Computed values

NaSn₂As₂ (space group #166), +1% biaxial strain in the (0001) plane / DFT (PBEsol) / lattice parameter a: 4.044 Å / lattice parameter c: 27.30 Å / crystal density: 5.287 g/cm³ / nearest-neighbor distance averaged over all atoms: 2.774 Å / minimum first-shell coordination distance d_min of As: 2.698 Å / distance from arsenic to the furthest atom in its first coordination sphere: 2.698 Å [measured: unstrained NaSn2As2 (trigonal layered, SnAs bilayers, R-3m): a = 4.004, c = 27.594 Å (hexagonal setting, powder XRD)]
Mg2ZnO3 (space group I4/mmm) / HSE06 hybrid DFT / theoretical bandgap energy: 4.26 eV
Be (beryllium) (space group #194) / DFT (PBEsol) (remark: without LO-TO splitting) / highest-frequency Γ mode without LO–TO splitting: 705 cm⁻¹
LuF3 (space group P-3m1), at 12 GPa / AM05 / volume per atom: 12.5 Å^3/atom
alpha-gallium(III) nitride, +3% biaxial strain in the (0001) plane / DFT (PBE) / hole conductivity effective mass (directional harmonic mean): 0.321 m_e / total energy per atom referenced to zero strain: 24.27 meV atom⁻¹ / mean in-plane stress (negative in compression): 10.55 GPa [measured: unstrained GaN (P63mc): hole mass 0.6 m_e (300 K)]
HfTiSi4 (space group Amm2) / DFT (PBE) / volume per atom: 15.5 Å^3/atom
TiAl₃C₃ (space group #194) / MACE-MPA-0 (machine-learned potential) / volume per atom: 11.1 Å^3/atom
CuAlSSe (space group #160) / DFT-LDA / volume per atom: 19.2 Å^3/atom
HfS₂ (hafnium disulphide), two-dimensional (2D) nanosheet / HSE06@PBE / theoretical min. direct gap: 3.126 eV
Cu₂TlSe₂ (space group #139), +3% uniaxial strain along [100] / PET-OMat-S (machine-learned potential) / total energy per atom referenced to zero strain: 2.938 meV atom⁻¹ / stress along the uniaxial loading direction (positive for tension): 1.434 GPa
PdPtSbBi (space group P3m1) / PET-OMAD-S (machine-learned potential) / volume per atom: 21.4 Å^3/atom
hexagonal cadmium(II) telluride / DFT (PBE) / theoretical bandgap energy: 0.61 eV [measured: CdTe (P63mc): band gap 1.47 eV (film, UV-Vis absorption)]
Al₃P₂As (space group #156) / MACE-MPA-0+D3(BJ) (machine-learned potential) / bulk elastic modulus: 98 GPa
HfSi₂O₆ (space group #21), at 12 GPa / DFT (PBE) (remark: doubtful) / volume per atom: 14.3 Å^3/atom
MgCd₂ZnO₄ (space group #160) / SevenNet-0 (machine-learned potential) / wavenumber of the lowest-lying optical phonon at the Brillouin zone centre (negative if imaginary): 42.01 cm⁻¹
In₂AlSb₃ (space group #156), -1% uniaxial strain along [11-20] / DFT-LDA / total energy per atom referenced to zero strain: 0.814 meV atom⁻¹ / stress along the uniaxial loading direction (positive for tension): -0.695 GPa
MgCu2GeTe4 (space group I-4) / DFT (PBEsol) / lattice parameter a: 6.061 Å / lattice parameter c: 12.16 Å / crystal density: 5.459 g/cm³ / nearest-neighbor distance averaged over all atoms: 2.583 Å
NbWSe4 (space group P-6m2) / rVV10 / volume per atom: 22.1 Å^3/atom
CuCoAl₂ (space group #123) / SevenNet-l3i5 (machine-learned potential) (remark: doubtful: it relaxed to a cell whose proportions differ from the given one's by over 8%) / wavenumber of the lowest-lying optical phonon at the Brillouin zone centre (negative if imaginary): 121.0 cm⁻¹
Li₄CTe₆O (space group #189) / PBE+D4 (remark: doubtful) / mean density of states in a window of roughly ±0.4 eV centred on E_F: 0.402 states/eV per atom
RuNi3Si2 (space group P-3m1) / SevenNet-0 (machine-learned potential) / bulk elastic modulus: 217 GPa
Ge₇Si₅ (space group #156) / PET-OMat-S (machine-learned potential) / volume per atom: 22.3 Å^3/atom
Ge₄S₇Se (space group #160) / optB88-vdW (remark: doubtful: it includes the strain energy of another functional's geometry) / formation energy: -0.28 eV atom⁻¹
NbCo₂Al (space group #123) / r2SCAN meta-GGA / longitudinal sound velocity v_l (polycrystalline): 6.537 km s⁻¹ / transverse wave speed c_T in a polycrystalline solid: 3.620 km s⁻¹ / Debye characteristic temperature from elastic data: 508.1 K
Pb2HfRuO6 (space group C2/m) / RPBE / magnetic moment: 0.20 μ_B/atom
GeSi₂O₆ (space group #5), +1.6% biaxial strain in the (100) plane, other dimensions held / PET-OMAD-S (machine-learned potential) / total energy per atom referenced to zero strain: 1.911 meV atom⁻¹ / mean in-plane stress (negative in compression): 1.470 GPa
tausonite (strontium titanium oxide), -3% uniaxial strain along [111] / DFT-LDA (remark: without LO-TO splitting) / highest-frequency Γ mode without LO–TO splitting: 588 cm⁻¹ [measured: unstrained SrTiO3 (cubic perovskite, Pm-3m): highest zone-centre phonon 546 cm⁻¹ (earlier experimental reports)]
GeSi₇ (space group #115), -2% biaxial strain in the (001) plane / PET-MAD-S 1.6 (machine-learned potential) / volume per atom: 20.0 Å^3/atom
B3 aluminium phosphide, +0.8% biaxial strain in the (111) plane / GLLB-SC / hole conductivity effective mass (directional harmonic mean): 0.389 m_e
γ′-TaCo₃ / SCAN / volume per atom: 11.5 Å^3/atom [measured: volume 12.36 Å³/atom (diffraction)]
SnGeSSe₃ (space group #156), -1% uniaxial strain along [1-100] / PBE+D3(BJ) / theoretical bandgap energy: 0.00 eV
Fe₂MnO₅ (space group #63) / r2SCAN meta-GGA / magnetic moment: 1.62 μ_B/atom